{"compound": "CsKS (cesium potassium sulfide)", "space_group": "F-43m, #216", "method": "DFT (PBEsol)", "remark": "doubtful", "orientationally averaged effective hole mass (harmonic average) [m₀]": 2.173}
{"compound": "CsKTeCl6", "space_group": "F-43m", "system": "+4.5% biaxial strain in the (111) plane", "method": "vdW-DF-C09", "volume per atom [Å³/atom]": 29.5}
{"compound": "Na2Be2AsSb", "space_group": "P-6m2, #187", "method": "PBE+D3(BJ)", "orientationally averaged effective hole mass (harmonic average) [m₀]": 0.310}
{"compound": "type-VIII clathrate elemental silicon", "system": "at 2 GPa", "method": "DFT (PBE)", "lattice parameter along the a axis [Å]": 10.02, "ρ [g/cm^3]": 2.131, "⟨dNN⟩ [Å]": 2.337, "distance from silicon to the closest atom in its first coordination shell [Å]": 2.330, "longest Si–neighbour distance in the first coordination sphere [Å]": 2.398, "volume change [%]": -2.352, "lab value": "Si (diamond type, Fd-3m) at ambient pressure: density 2.33 g/cm³"}
{"compound": "Cu2GaAlO4 (copper gallium aluminum oxide)", "space_group": "P-3m1, #164", "system": "+2.4% biaxial strain in the (0001) plane", "method": "HSE06 hybrid DFT", "calculated VBM–CBM gap [eV]": 2.78, "lab value": "unstrained CuAl0.5Ga0.5O2 (alloy, R-3m): band gap 2.84 eV (optical absorption)"}
{"compound": "intermetallic CuPt7", "space_group": "Fm-3m, #225", "system": "+0.5% uniaxial strain along [110]", "method": "EAM (force field)", "volume per atom [Å³/atom]": 14.5, "lab value": "unstrained CuPt7 (Fm-3m): volume 14.77 Å³/atom (diffraction)"}
{"compound": "Na4Rh2HgSi (sodium rhodium mercury silicide)", "space_group": "R3m, #160", "method": "PET-OMAD-S (machine-learned potential)", "volume per atom [Å³/atom]": 17.8}
{"compound": "wurtzite gallium mononitride", "space_group": "P63mc, #186", "method": "DFT (PBEsol)", "elastic tensor component C33 [GPa]": 383.3, "elastic tensor component C44 [GPa]": 92.10, "Poisson's ratio (Hill)": 0.259, "hardness (Vickers, empirical estimate) [GPa]": 16.34, "longitudinal wave velocity of the polycrystalline aggregate [km s⁻¹]": 7.374, "polycrystalline shear wave velocity [km s⁻¹]": 4.205, "lab value": "C33 398 GPa (wurtzite, single crystal, bulk), C44 101 GPa (wurtzite), Poisson's ratio 0.23 (wurtzite), Vickers hardness 12 GPa (wurtzite, single crystal, 2 N load, average, as-grown, Vickers indentation), longitudinal speed of sound 7.8 km/s (from the single-crystal elastic constants), transverse speed of sound 4.44 km/s (from the single-crystal elastic constants)"}
{"compound": "ordered W0.5Mo0.5Al5", "space_group": "P312, #149", "system": "+2.25% shear strain between [11-20] and [1-100]", "method": "EAM (force field)", "E(ε) − E(0) [meV/atom]": 0.620, "shear stress τ [GPa]": 0.528}
{"compound": "infinite-layer SrFeO2", "space_group": "P4/mmm, #123", "system": "no spin", "method": "optB88-vdW", "average DOS within approximately ±0.4 eV of the Fermi level [states/eV per atom]": 1.118, "total energy with respect to the ferromagnetically initialised solution [meV per Fe atom]": 740.8}
{"compound": "GaBP2", "space_group": "P3m1, #156", "method": "PBE+D3", "heat of formation [eV atom⁻¹]": -0.17}
{"compound": "VS2 (vanadium(IV) sulfide)", "system": "2D form, on the lattice of MoS2", "method": "DFT (PBE)", "ionization energy [eV]": 5.95}